Calculated properties

Calculations on trizinc diarsenide (Zn3As2) (P42/nmc) with BLYP yield a formation energy per atom of -0.20 eV per atom. As measured, Zn3As2 (P42/nmc) has a formation enthalpy of -136 kJ/mol. Calculations on D024 TiNi3 with optB86b-vdW yield an atomic volume of 11.5 Å3/atom. In the lab, it shows a volume of 11.67 Å³/atom (diffraction). With BEEF-vdW, we obtain for rock-salt vanadium(III) nitride a longitudinal acoustic velocity (vL) of 8.72 km/s, a transverse sound velocity vt of 4.87 km/s and a Debye temperature (ΘD) of 777 K. Measurements on it find a Debye temperature of 527 K (NaCl type, 298 K, diffraction, X-ray Debye-Waller factors). With PBE+D3, we obtain for SrIn2As2 (P63/mmc) an elastic modulus C33 of 87.2 GPa, an elastic modulus C44 of 27.3 GPa and an elastic modulus C66 of 31.5 GPa. Calculations on rhombohedral SbI3 (R-3) with HSE yield a formation energy per atom of -0.38 eV per atom. When it is measured, the formation enthalpy is -100.4 kJ/mol (hexagonal, 298 K). With LAK, we obtain for alpha-moly disilicide (I4/mmm) an effective isotropic shear modulus μ of 192 GPa, an isotropic modulus of elasticity E of 445 GPa, an isotropic Poisson ratio ν of 0.155, an elastic modulus C11 of 415 GPa, an elastic modulus C12 of 111 GPa and an elastic modulus C13 of 88.7 GPa. When it is measured, the shear modulus is 166.5 GPa (tetragonal, sample density 6.041 g/cm3, about 97% dense), the Young's modulus is 406.9 GPa (ceramic, sintered, about 5% porosity), the Poisson's ratio is 0.17 (ceramic), the C11 is 417 GPa, the C12 is 115 GPa (C11b, single crystal, 0 K values) and the C13 is 83.8 GPa. Calculations on CsPbI2Br (Pnma) with r2SCAN0 yield a calculated smallest direct gap of 3.25 eV. Calculations on spinel zinc iron oxide with r²SCAN yield an atomic volume of 10.7 Å3/atom. In the lab, it shows a volume of 10.74 Å³/atom (diffraction). With GGA-PBE, we obtain for PrPt (Pnma) an atomic volume of 25.0 Å3/atom. Calculations on szomolnokite (FeSO4·H2O) (C2/c) with revTPSS (remark: in its own antiferromagnetic order) yield a net magnetic moment μ of 0.00 μ_B/atom. With LDA, we obtain for MnGeP2 (I-42d) a unit cell dimension a of 5.227 Å and a c-axis length of 10.215 Å. With rev-vdW-DF2, we obtain for Ba2YGaTe5 (Cmc21) a formation energy per atom of -1.34 eV per atom.